Computed values

Within r²SCAN, Cr3Si-type Nb<sub>3</sub>Rh is found to have a mass density of 9.29 g cm⁻³, an E<sub>hull</sub> (compound itself excluded from the hull) of -29 meV per atom and a D(E<sub>F</sub>) of 0.55 per eV per atom.
α-B<sub>2</sub>O<sub>3</sub> was studied in DD-RSH-CAM, where its calculated DD-RSH-CAM minimum direct gap minus fundamental gap equals 0.27 eV.
Within r²SCAN, ScNi (space group Pm-3m, no. 221) is found to have a modulus of elasticity in shear of 50 GPa and a Young's modulus of elasticity of 130 GPa.
Within r2SCAN, from the Fermi surface, Ti<sub>3</sub>Al (space group P6<sub>3</sub>/mmc, no. 194) is found to have an average plasma frequency of 2.26 eV.
Within r²SCAN, MnCoCuGe<sub>2</sub> (space group Pmma, no. 51) is found to have a bulk modulus K of 135 GPa.
Within PBEsol, with independent particles, Ti<sub>2</sub>V (space group I4/mmm, no. 139) (gap: HSE06, wavelength: 365, period: 100, width: 30, height: 150) is found to have a refractive index n of the film at 365 nm of 3.25 and an optical constant k of the film at 365 nm of 3.57.
Measurements on LuBO3 (R-3c) find a volume of 11.31 Å³/atom (diffraction). calcite LuBO<sub>3</sub> (space group R-3c, no. 167) was studied in r²SCAN, where its atomic volume equals 11.3 Å^3/atom.
Within r²SCAN, CuScAs2O7(2 0 1) (space group C2) is found to have a surface energy per unit area of 0.57 J/m².
Measurements on CaFeSi2O6 (C2/c) find a formation enthalpy of -2844.2 kJ/mol (hedenbergite, 298 K). Within r²SCAN, clinopyroxene CaFeSi<sub>2</sub>O<sub>6</sub> is found to have a formation energy per atom of -2.80 eV atom⁻¹.
A (010)-oriented surface of Zn<sub>2</sub>SiO<sub>5</sub> (space group Imm2, no. 44) was studied in r²SCAN, where its surface energy per unit area equals 1.00 J/m².
Within the Boltzmann equation for a metal (r2SCAN, scaled by Ziman's formula, with PBEsol's spin-orbit correction), Nb<sub>5</sub>W<sub>3</sub> (space group P4/mmm, no. 123) is found to have a phonon-limited resistivity at 77 K from the Ziman formula (r2SCAN, including any spin-orbit correction) of 1.56 μΩ-cm.
NaAlSnS<sub>4</sub> (space group I-4, no. 82) was studied in HSE, where its total magnetic moment per atom equals 0.00 μB/atom.